formula	space group	case	method	result	lab value
Sr2Si3O8	P2_1/c	(100) surface	r2SCAN meta-GGA	surface formation energy 0.86 J m⁻²	-
Er3O3SeCl	R-3m	-	vdW-DF-cx	density 7.95 g cm⁻³; formation energy with respect to competing phases 1 meV/atom	-
Zn2ScTi2NbO10	Pbcm	-	r2SCAN meta-GGA	average volume per atom 12.1 Å3/atom	-
CsSc12As6Te9	P-62m	-	r²SCAN+rVV10	shear modulus 19 GPa; Young's modulus (Y) 47 GPa	-
NaCuO2 (sodium cuprate(III))	Cmcm	-	r²SCAN+U+rVV10	average volume per atom 12.5 Å3/atom	NaCuO2 (C2/m): volume = 11.44 Å³/atom (diffraction)
HfPt2	I4/mmm	-	r2SCAN meta-GGA	magnetic moment 0.00 μB per atom	-
PbMgO3	R-3	-	r2SCAN meta-GGA	density 7.61 g cm⁻³; formation energy with respect to competing phases 21 meV/atom; cohesion energy 4.38 eV/atom	-
Ba2LuSi2O6F3	P4/mmm	-	r2SCAN meta-GGA	density 4.46 g cm⁻³; formation energy with respect to competing phases 110 meV/atom; cohesion energy 6.16 eV/atom	-
CsYCdS3	Cmcm	P on S's site	r²SCAN+rVV10, against HSE06's band edges	donor transition level below the conduction band minimum 2.40 eV; defect acceptor level above the valence band edge 1.59 eV; deepest defect level measured from the nearest band edge 1.59 eV; acceptor-related emission peak energy 1.52 eV; classical capture barrier 0.88 eV	-
Y2RuRh	Fm-3m	-	r2SCAN meta-GGA	shear modulus 51 GPa; Young's modulus (Y) 133 GPa	-
Zr12Sn2RuTaO32	I-42m	-	r2SCAN meta-GGA	density 6.55 g cm⁻³; formation energy with respect to competing phases 91 meV/atom; cohesion energy 6.98 eV/atom	-
LiPd4GeSi	P4/mmm	(112) surface	RPBE	O adsorption energy (RPBE) 0.22 eV; energy of adsorption of CO (GGA-RPBE) -0.90 eV; DFT-RPBE adsorption energy of atomic oxygen minus that of CO 1.12 eV	-
Ca3Ga2P4	Pnnm	-	r2SCAN meta-GGA	formation energy from the elements -1.05 eV/atom	-
Hf11N12	P-3m1	-	r2SCAN meta-GGA	mean specific surface energy of the Wulff polyhedron 0.62 J m⁻²; percentage of total facet area from the dominant form in the equilibrium morphology 77 %; particle flatness (Wulff model) 6.52; elongation of the equilibrium morphology 1; Wulff crystal sphericity 0.53; energy of formation of a 5 nm nanocrystal -1.720 eV/atom	-
AlAs (aluminum arsenide)	P6_3mc	(11-20) surface	r²SCAN+rVV10	surface formation energy 0.93 J m⁻²	-
Ta2Nb3C4	C2/m	-	r2SCAN meta-GGA	magnetic moment 0.00 μB per atom	-
In2GaN3	Cmc2_1	-	r2SCAN meta-GGA	formation energy from the elements -0.27 eV/atom	-
CuIn15O24	R-3	-	r2SCAN meta-GGA	average volume per atom 12.9 Å3/atom	-
Os2TiGe	Fm-3m	-	HSE06 hybrid DFT	average volume per atom 13.9 Å3/atom	-
SrPoO3	R-3	-	HSE06 hybrid DFT	theoretical minimum direct band gap 4.08 eV	-
Tm3Pt3Ga8	Immm	(130) surface	r2SCAN meta-GGA	surface formation energy 1.34 J m⁻²	-
NaBiHf2O6	R3	-	r2SCAN meta-GGA	self-trapping energy E_ST of a hole 0.66 eV; hole polaron level above the VBM 1.56 eV	-
W	Im-3m	-	r2SCAN meta-GGA	magnetic moment 0.00 μB per atom	-
HfSn2F8	C2/m	-	HSE06 hybrid DFT	theoretical energy band gap 5.06 eV	-